Calculated properties

K3CrH6 in Fm-3m, (110) surface, 11.9 Å film | HLE16 | total magnetic moment per atom: 0.30 Bohr magnetons per atom
Cu3AsS4 in Pmn2_1, phosphorus incorporated on the sulfur sublattice (P_S) (site 2 of 3), on 1 of 16 sublattice sites | HSE06 | theoretical largest energy gap near the Fermi level: 0.614 eV | theoretical HOMO-LUMO gap: 0.000 eV [measured: undoped Cu3AsS4 (Pmn21): band gap 1.24 eV]
Lu2Te3 (lutetium(III) telluride) in Fddd, (001)-oriented surface, slab thickness = 12.6 Å | HSE06 | theoretical band gap: 1.83 eV
α-cristobalite silica (101) surface in P4_12_12, slab thickness = 12.3 Å | non-SCC DFTB (tight binding) | surface formation energy: 0.72 J m-2 [measured: SiO2 (amorphous): mean surface energy 0.27 J/m² (surface enthalpy)]